Calculated properties

Compound & Symmetry & Theory & Remark & Formation energy [eV/atom] & measured \\
\hline
NaK$_7$Se$_4$ & P-43m & DFT-PBEsol & - & -1.06 & - \\
Zn$_4$Mg$_3$Se$_7$ & R3 & r²SCAN+rVV10 & - & -1.08 & - \\
InAuHf & Cmcm & DFT-PBEsol & - & -0.35 & - \\
BSF & P2$_1$/m & RPA@r²SCAN & - & -1.56 & - \\
Zr$_2$Sb$_2$S & I4/mmm & PET-MAD-S 1.6 (machine-learned potential) & doubtful: it relaxed to a cell whose proportions differ from the given one's by over 8% & -0.63 & - \\
MoCo$_3$N$_4$ & Pmn2$_1$ & DFT-PBEsol & - & -0.10 & - \\
PdCoO$_2$ delafossite & - & DFT-HSE06 & - & -1.09 & - \\
ZrWSiGe & Pmm2 & DFT (LDA) & doubtful: it includes the strain energy of another functional's geometry & -0.20 & - \\
Cu$_3$RhHf$_2$ & P4mm & r²SCAN+rVV10 & doubtful: it includes the strain energy of another functional's geometry & -0.37 & - \\
GaLiSeS & I2$_1$2$_1$2$_1$ & mBEEF & - & -1.10 & - \\
TaRuAl & I4mm & DFT-r2SCAN & - & -0.51 & - \\
YGa & Cmcm & PET-MAD-S 1.6 (machine-learned potential) & - & -0.78 & formation enthalpy -140 kJ/mol (powder, high-temperature direct synthesis calorimetry) \\
Ag$_4$Ge$_2$Te$_5$S & Cm & DFT-PBEsol & - & -0.03 & - \\
Sn$_4$PbSeTe$_4$ & I4mm & MACE-MPA-0 (machine-learned potential) & - & -0.34 & - \\
NbTiSi$_2$ & C2/m & DFT-PBEsol & - & -0.51 & - \\
Sc$_2$SSe$_2$ & Immm & DFT-r2SCAN & - & -2.02 & - \\
HgAu$_2$SiS$_2$Se$_2$ & C2 & DFT-r2SCAN & - & -0.29 & - \\
Pb$_2$AlNaO$_6$ & R3 & DFT-PBEsol & - & -1.56 & - \\
RhMgRbCl$_6$ & P312 & PET-OMAD-S (machine-learned potential) & - & -1.40 & - \\
GaNbTiC & P-3m1 & SCAN+rVV10 & - & -0.76 & - \\
Ag$_2$K$_2$SeTe & P-6m2 & DFT (LDA) & - & -0.64 & - \\
Y$_2$LaNO$_2$ & P-3m1 & MACE-MPA-0 (machine-learned potential) & - & -2.60 & - \\
TiCu$_3$LiSe$_4$ & P-43m & DFT-r2SCAN & - & -0.83 & - \\
SnCu$_2$La$_2$ & Cmmm & DFT-r2SCAN & - & -0.47 & - \\
Bi$_2$AsSe$_2$ & C2/m & DFT-r2SCAN & - & -0.27 & - \\
Fe$_2$Ca$_2$OS$_2$F$_2$ & I4/mmm & DFT-HSE06 & - & -2.37 & - \\
ZnAuYLa & P4mm & MACE-MPA-0 (machine-learned potential) & - & -0.59 & - \\
SnPbSe$_2$ & P4/nmm & PBEsol+SOC & doubtful: it includes the strain energy of another functional's geometry & -0.46 & - \\
PdCoAs & F-43m & DFT-PBEsol & - & -0.16 & - \\
Ba2Te2Se3S & Fmm2 & PET-OMAD-S (machine-learned potential) & - & -1.06 & - \\
TiHf$_3$C$_2$Ge$_2$ & P3m1 & PET-OMat-S (machine-learned potential) & - & -0.83 & - \\
AuCuCs$_2$I$_6$ & I4/mmm & SOGGA11 & - & -0.70 & - \\